Computed values

With r²SCAN, we obtain for ordered Mg0.25Zn0.75O (space group P3m1) (+0.5% biaxial strain in the (0001) plane) a computed band gap of 1.67 eV. Experimentally, Mg0.25Zn0.75O (alloy, P63mc) has a band gap of 3.83 eV (film, optical absorption).

With GGA-PBEsol, we obtain for AuInSn (space group Amm2) (-2% uniaxial strain along [001]) a computed band gap of 0.00 eV.

Calculations on ordered PdNiGe0.5Si0.5 (space group P-6m2) with LAK yield a computed band gap of 0.00 eV.

Calculations on cubic RbCdF3 (space group Pm-3m) (on the lattice of KCdF3) with r²SCAN yield a computed band gap of 3.89 eV.

Calculations on BaSrPb2O6 (space group Fm-3m) (on the lattice of BaSrTi2O6) with GGA-PBEsol (remark: doubtful: the gap is so narrow that the bands may be crossed or inverted) yield a computed band gap of 0.02 eV.

Calculations on CdS (space group P6_3mc) with HSE06@PBE yield a computed band gap of 2.08 eV. Measurements on CdS (sphalerite, F-43m) find a band gap of 2.42 eV (298 K).

Calculations on TiSi2O6 (space group C2) (-2% uniaxial strain along [010]) with B3LYP yield a computed band gap of 6.38 eV.

Calculations on CdSiCS (space group P3m1) with r²SCAN yield a computed band gap of 0.95 eV.

Calculations on a two-dimensional crystal of Bi3AsSe6 (+4.8% uniaxial strain along a shortest lattice vector) with PBE0@PBE yield a computed band gap of 1.58 eV.

Calculations on ordered Hf0.25Ti0.75O2 (space group C222) with GFN1-xTB (tight binding) yield a computed band gap of 1.62 eV.

With WC, we obtain for Y2TlP3 (space group P-6m2) a computed band gap of 0.00 eV.

Calculations on SiGe (space group Pmma) with GGA-PBE yield a computed band gap of 0.28 eV. In the lab, Si0.5Ge0.5 (alloy, amorphous) shows an optical gap of 1.45 eV (film, hydrogenated a-Si,Ge:H, about 50 at.% Ge, glow discharge, Tauc plot).